[DFT (r2SCAN)] inverse Heusler CoFe2Ge: largest atomic moment = 2.84 μB, magnetisation = 1.49 T, size of the spin polarisation at Fermi level = 40 %, lead of parallel spins over the best other order = 99.7 meV per magnetic atom [experimental value: saturation moment per atom = 1.25 μB (polycrystal, 5 K, SQUID magnetometry at 5 T)]
[DFT-PBE] PdNiO2 (R-3m): largest atomic moment = 0.66 μB, magnetisation = 0.00 T, size of the spin polarisation at Fermi level = 0.0 %, lead of parallel spins over the best other order = -35 meV per magnetic atom
[r²SCAN+U] CrCl2 (Pnnm): largest atomic moment = 3.44 μB, magnetisation = 0.00 T, lead of parallel spins over the best other order = -3 meV per magnetic atom [experimental value: ordered moment = 3.86 μB (distorted rutile, for Cr)]
[r²SCAN+U] Mn2V3O8 (R-3): largest atomic moment = 3.96 μB, magnetisation = 0.00 T, lead of parallel spins over the best other order = -10 meV per magnetic atom
[DFT-PBE] NiF2 (R-3m): largest atomic moment = 1.65 μB, magnetisation = 0.56 T, lead of parallel spins over the best other order = 0.0 meV per magnetic atom [experimental value: NiF2 (tetragonal, P42/mnm): ordered moment = 2 μB (for Ni, 23 K)]
[DFT (r2SCAN)] EuMgC2O6 (Pmc2_1) (remark: the magnetic order is undecided): largest atomic moment = 6.71 μB, magnetisation = 0.74 T, lead of parallel spins over the best other order = 0.0 meV per magnetic atom
[DFT (r2SCAN)] Fe2Co3Ca2O10 (P1) (remark: the magnetic order is undecided): largest atomic moment = 3.82 μB, lead of parallel spins over the best other order = -3 meV per magnetic atom
[r²SCAN+rVV10] Nb2HgS4 (R-3m): largest atomic moment = 0.30 μB, magnetisation = 0.09 T, size of the spin polarisation at Fermi level = 52 %, lead of parallel spins over the best other order = 1 meV per magnetic atom